Calculated properties

HfSn₄Se₁₀ (space group P-3m1), (0001) in-plane biaxial strain of -0.75% | r2SCAN+D3(BJ) | hole effective mass m_h* harmonically averaged over directions: 0.311 m0 | E(ε) − E(0): 1.333 meV/atom | half-trace of the in-plane stress tensor (compression negative): -1.058 GPa
RuPtCu₂Al₂ (space group Fmm2) | HSEsol+SOC | mean atomic volume: 13.6 Å³ per atom
In₂PbFeCl₆ (space group R-3), -0.8% strain applied along the [11-20] axis | r2SCAN | maximum atom-resolved spin moment: 3.453 Bohr magnetons
Mo2B (space group P-31m) | r2SCAN | N(E) within ~0.2 eV of E_F: 0.501 states/eV per atom
AuSn (space group Immm) | PET-OMat-S (machine-learned potential) | formation energy per atom: -0.15 eV/atom [experimental value: AuSn (P63/mmc): formation enthalpy -30.5 kJ/mol (at 273 K, by metal solution calorimetry)]
EuMg5 (space group P6/mmm) | HSE12s | mean atomic volume: 27.9 Å³ per atom [experimental value: EuMg5 (P63/mmc): volume 28.07 Å³/atom (diffraction)]
MgSc₃O (space group Cmmm) | BEEF-vdW | mean atomic volume: 18.5 Å³ per atom
BaIrGeO₆ (space group P312), (0001) in-plane biaxial strain of +2% | N12 | net spin moment: 0.29 Bohr magnetons per atom
Fe₇Mo₆ μ phase | PBEsol (remark: doubtful) | unit cell dimension a: 4.684 angstrom | lattice parameter c: 25.49 angstrom | D_calc: 9.941 g/cc | mean nearest-neighbour distance: 2.445 angstrom [experimental value: a = 4.755, c = 25.716 Å (D8_5)]
NbPt6Ga (space group P4/mmm) | PET-OMat-S (machine-learned potential) (remark: without LO-TO splitting) | maximum zone-center phonon frequency (no LO-TO splitting): 201 cm-1
MoNi₃ (space group P6₃/mmc) | HSE06 | N(E) within ~0.2 eV of E_F: 0.626 states/eV per atom | Hill-averaged shear modulus G_H: 95.78 GPa | E_VRH: 254.7 GPa | ΔE relative to Pmmn: 80.03 meV/atom | Poisson's ratio ν_H in the Hill approximation: 0.329 | longitudinal wave speed c_L in a polycrystal: 6.186 km/s
Be2Zn2STe3 (space group R3m), +3.38% shear strain between [11-20] and [0001] | revM11 | calculated electronic band gap: 6.82 eV
C10H12N2O8S2 (space group P-1), at 1.5 GPa | rVV10 (remark: without LO-TO splitting) | maximum zone-center phonon frequency (no LO-TO splitting): 3204 cm-1
TaV₂N₃ (space group R32) | PET-MAD-S 1.6 (machine-learned potential) | formation energy per atom: -1.38 eV/atom
C₅H₈BrIN₂OTe (space group P-1) | HSE06+D3(BJ) (remark: doubtful) | hole effective mass m_h* harmonically averaged over directions: 3.139 m0
SrCa₂Cu₉ (space group R-3m), (0001) in-plane biaxial strain of -2% | WC | N(E) within ~0.4 eV of E_F: 0.442 states/eV per atom
OsPt4Ni3 (space group I4/mmm) | BEEF-vdW (remark: doubtful) | mean atomic volume: 14.0 Å³ per atom
ordered HgBeS₁.₅Te₀.₅ (space group Cm) | r2SCAN | average of the 4 shortest interatomic distances from the Be site: 2.297 angstrom
YAu₂Sn (space group Fm-3m) | r2SCAN | N(E) within ~0.4 eV of E_F: 0.323 states/eV per atom
orthorhombic MgSiN2 (space group Pna21), +0.8% uniaxial strain along [001] | TASK | calculated smallest direct gap: 6.330 eV [experimental value: MgSiN2 (Pna21): smallest direct gap 6.35 eV (film, optical transmittance)]
CaPbTl2Se2Cl2 (space group R3m) | LDA | calculated electronic band gap: 1.13 eV
SmAsO4 (space group I41/a), +1.6% biaxial strain in the (001) plane | PBEsol | unit cell dimension a: 5.162 angstrom | lattice parameter c: 11.14 angstrom | D_calc: 6.472 g/cc | mean nearest-neighbour distance: 1.831 angstrom | out-of-plane strain ε_⊥ for the (001) orientation: -1.414 %
Ti6Ge2Si (space group P-62m) | r2SCAN-L | calculated electronic band gap: 0.00 eV
TiCr₂S₆ (space group C2/m), +1.5% strain applied along the [010] axis | rVV10 | mean atomic volume: 18.4 Å³ per atom